tetragonal AuCs₂H₅ (I4mm, No. 107) was studied in DFT (PBEsol), where its lowest optical phonon frequency at Γ (imaginary shown as negative) equals 48.36 cm-1, its mean electronic dielectric constant ε∞ equals 3.275 and its static refractive index n(0) averaged over directions equals 1.810. V3In (Cmmm) was studied in HSE06 hybrid DFT, where its enthalpy of formation equals 0.13 eV per atom. Within DFT (PBEsol), YFeB2O6 (R-3) (remark: not the ground state) is found to have a lowest optical phonon frequency at Γ (imaginary shown as negative) of 131.7 cm-1. Within DFT (PBEsol), CaAlSi (P4/nmm) is found to have a calculated band gap of 0.00 eV. Experiment gives CaAlSi (phase not stated) a band gap of 0 eV (a metal, no gap). Within DFT-LDA, orthorhombic NbV₂CN₂ (Imm2, No. 44) is found to have a DOS within ~0.4 eV of EF of 0.328 states/eV per atom. Within optB86b-vdW, β-PbO (Pbcm) (+1% biaxial strain in the (100) plane) is found to have a lowest optical phonon frequency at Γ (imaginary shown as negative) of 46.36 cm-1. orthorhombic Zr₃Hf (Pmm2, No. 25) was studied in rVV10, where its DOS within ~0.2 eV of EF equals 1.016 states/eV per atom. tetragonal iron digermanide (I4/mcm, No. 140) (under uniaxial strain of -2.4% in the [001] direction, other dimensions fixed) was studied in DFT (PBEsol), where its magnetic moment per atom equals 0.35 μB/atom. Within BEEF-vdW, rhombohedral GaHgAsS (R3m, No. 160) is found to have an enthalpy of formation of -0.25 eV per atom. Within rev-vdW-DF2, tetragonal silicon disulfide (I4̄2d, No. 122) is found to have an enthalpy of formation of -0.74 eV per atom. As measured, SiS2 (Ibam) has a formation enthalpy of -250 kJ/mol (298 K, thermochemical tables). Within LAK, tetragonal In₂Co₃W (P4/mmm, No. 123) is found to have a DOS within ~0.2 eV of EF of 0.828 states/eV per atom. Within MACE-MPA-0+D3(BJ) (machine-learned potential), monoclinic Sb₂SO₆ (C2/c, No. 15) is found to have a lowest optical phonon frequency at Γ (imaginary shown as negative) of 46.16 cm-1. Within DFT (PBEsol), cubic SnGaNi (F4̄3m, No. 216) is found to have an enthalpy of formation of -0.30 eV per atom. Cd2SiO4 (I4/mmm) was studied in HISS, where its cell volume per atom equals 10.2 Å3/atom. Ga4Te3Se3 (P1) was studied in OFR2, where its calculated band gap equals 1.34 eV. monoclinic Al₂Li₂SSe₃ (C2, No. 5) was studied in HSE06 hybrid DFT, where its cell volume per atom equals 22.3 Å3/atom. tetragonal Pd₂CuV (P4/mmm, No. 123) was studied in DFT (PBEsol), where its calculated band gap equals 0.00 eV. Within PET-OMat-S (machine-learned potential), cubic Zn₂PdHf (F4̄3m, No. 216) is found to have a lowest optical phonon frequency at Γ (imaginary shown as negative) of 118.5 cm-1. trigonal Sb₃GaP₄ (P3m1, No. 156) (fixed In₃GaP₄ cell) was studied in DFT (PBEsol), where its DOS within ~0.2 eV of EF equals 0.420 states/eV per atom. trigonal AlNaS₂ (P3̄m1, No. 164) was studied in HSE06 hybrid DFT, where its calculated Eg^dir equals 4.266 eV. Within HISS, trigonal Zn₂Ag₂MgSr (P3̄m1, No. 164) is found to have a calculated band gap of 0.00 eV. tetragonal Au₄Pd₄Ge (I4/mmm, No. 139) was studied in GAM, where its enthalpy of formation equals -0.16 eV per atom. Within r2SCAN meta-GGA, SnCGeSi5 (Pmm2) (+6.75% shear strain between [001] and [010]) is found to have a DOS within ~0.2 eV of EF of 0.068 states/eV per atom, an E_strain of 20.32 meV per atom and a shear stress of 5.018 GPa. Within DFT (PBEsol), monoclinic InNaRb₂I₂Cl₂ (P2/m, No. 10) is found to have an aggregate shear-wave velocity VS of 1.356 km s⁻¹ and a θD from elastic constants of 135.2 K.